Simulation summary

| crystal | space group | case | functional | remark | result | observed |
|---|---|---|---|---|---|---|
| ScInO3 | Cc | - | GGA-PBEsol | - | theoretical density 5.846 g cm⁻³; avg. NN distance r$_{NN}$ 2.092 Å; lattice parameter a 9.506 Å; lattice parameter b 5.443 Å; cell parameter along the c axis 9.723 Å; conventional unit-cell parameter β 110.2 ° | - |
| NbTi2MoN4 | P4/mmm | at 6 GPa | GGA-PBEsol | - | calculated E$_{g}$ 0.0 eV | - |
| MoN$_{2}$W | P$\bar{3}$m1 | +0.8% (10$\bar{1}$0) biaxial strain | MACE-MPA-0 (machine-learned potential) | - | energy relative to the unstrained structure 3.271 meV atom⁻¹; half-trace of the in-plane stress tensor (compression negative) 6.517 GPa | - |
| MgZnSe2 | R3m | +1.5% uniaxial strain along [11-20], other dimensions held | HSE06@PBE | - | calculated E$_{g}$ 2.5 eV | - |
| NbTaN2 | P-6m2 | - | PET-OMat-S (machine-learned potential) | - | mean atomic volume 11 Å³ per atom | - |
| BiO$_{3}$Ti | Pm$\bar{3}$m | pressure: 4 GPa | GGA-PBE | - | mean atomic volume 12 Å³ per atom | - |
| CdO$_{4}$Zn$_{3}$ | Cm | +1.2% (001) biaxial strain | PBEsol+D3 | - | mean atomic volume 13 Å³ per atom | - |
| MnO$_{7}$P$_{2}$Pd | C2/c | - | PBE+U | - | maximum local spin moment 4.650 μB | - |
| InGa3TeSe3 | P3m1 | +3% biaxial strain in the (0001) plane | HSE06 | doubtful: the gap is so narrow that the bands may be crossed or inverted | calculated E$_{g}$ 0.1 eV | - |
| CdHfRb$_{2}$S$_{4}$ | P$\bar{6}$m2 | - | GGA-PBE | doubtful: the average over energy may be far from the value at the Fermi level itself, and can even change the other way | near-Fermi-level density of states (DOS, window half-width ≈ 0.2 eV) 0.445 states/eV per atom | - |
| Fe$_{5}$Mn$_{2}$ | R$\bar{3}$m | +4.5% axial strain in the [0001] direction | GGA-PBE | doubtful | calculated E$_{g}$ 0.0 eV | - |
| GaIn$_{3}$Se$_{4}$ | I$\bar{4}$2m | +0.5% (001) biaxial strain | LDA | - | lowest zone-center optical phonon frequency (negative if imaginary) -34.90 cm-1 | - |
| AlGa$_{4}$Sb$_{5}$ | Imm2 | - | PET-OMAD-S (machine-learned potential) | - | formation energy per atom -0.1 eV atom⁻¹ | - |
| AlGaO$_{6}$Sc$_{2}$ | P$\bar{6}$m2 | - | HSEsol | - | calculated E$_{g}$ 4.9 eV | - |
| Ga$_{2}$InN$_{2}$Sb | Imm2 | - | GGA-PBEsol | - | mean atomic volume 17 Å³ per atom | - |
| O$_{4}$SiSn | C222$_{1}$ | +2.4% axial strain along [100] at fixed cross-section | GGA-PBE | without LO-TO splitting | highest phonon wavenumber at q = 0 (without LO–TO splitting) 1024 cm-1 | - |
| Ge$_{2}$SeSn$_{2}$Te$_{3}$ | Pm | - | GLLB-SC | - | m$_{e}$* 0.21 m₀ | - |
| LaGaO3 | Imma | - | PBE+D3 | - | m$_{e}$* 0.39 m₀ | - |
| cuprous iodide | - | atomically thin sheet, uniaxial strain of +1.5% in the sheet plane, transverse to the shortest primitive vector | PBEsol+D3(BJ) | - | energy relative to the unstrained structure 0.864 meV atom⁻¹; uniaxial stress (tension positive) 0.570 N/m | - |
| Al2PAs | P3m1 | on the lattice of Ga2PAs | r2SCAN+D3(BJ) | - | calculated smallest direct gap 2.526 eV | - |
| O3-NaO$_{2}$Sc | - | +1.5% (0001) biaxial strain | GGA-PBEsol | - | (0001) out-of-plane strain -0.691 % | - |
| wurtzite magnesia | P6$_{3}$mc | - | PBE0@PBE | - | calculated smallest direct gap 5.791 eV | MgO (Fm-3m): band gap = 7.77 eV (reflectance) |
| Al$_{2}$AsGa$_{2}$P$_{3}$ | Pm | +2.4% (100) biaxial strain | HSE06@PBE | - | calculated smallest direct gap 1.885 eV | - |
| MoSeTe$_{3}$W | P3m1 | - | GGA-PBEsol | - | calculated smallest direct gap 0.710 eV | - |